Compound, Symmetry, experiment, Method, K_0 [GPa]
Ag2HgGeSe2S2, P1, -, r2SCAN+rVV10, 46
Cu6ScO8, Fm-3m, -, r2SCAN, 152
wurtzite CdO, P63mc, "CdO (halite, Fm-3m): bulk modulus = 148 GPa (static compression)", r2SCAN, 100
Gadox (Gd2O2S), -, -, r2SCAN, 121
La3Pd4, R-3, -, r2SCAN+rVV10, 81
La3Re2O9, P-1, -, r2SCAN, 144
rock-salt SnSb, -, -, r2SCAN+rVV10, 61
Sr22Nb10O47, P1, -, r2SCAN, 91
Ge-III, -, "bulk modulus = 76 GPa (Ge-III, st12, pressure derivative fixed at 5, compression)", r2SCAN, 63
MnZr15O32, P1, -, r2SCAN, 218
Ni2SiAs, Pbca, -, r2SCAN, 157
Pd3Bi2S2, I213, -, r2SCAN, 72
La16MoPd15Sb32, I-42m, -, r2SCAN+rVV10, 72
Tm2PdGe, P21/m, -, r2SCAN, 94
HfTi2O, Cmmm, -, r2SCAN+rVV10, 164
Pb31RuSe32, Fmm2, -, r2SCAN+rVV10, 52
D022 VPd3, -, "VPd3 (alloy, Fm-3m): bulk modulus = 179.7 GPa (ultrasonic sound velocities at 10 MHz)", r2SCAN, 185
BaPtSi2, Pmmn, -, r2SCAN, 74
orthorhombic SmCrO3, -, -, r2SCAN, 202
Ca6Zn23, Fm-3m, -, r2SCAN+rVV10, 66
V2RuPt, Cmmm, -, r2SCAN, 244
Ag3MnF7, Cm, -, r2SCAN+rVV10, 55
CuPdSe2, C2/m, -, r2SCAN+rVV10, 65
V2Ru, I4/mmm, -, r2SCAN+rVV10, 259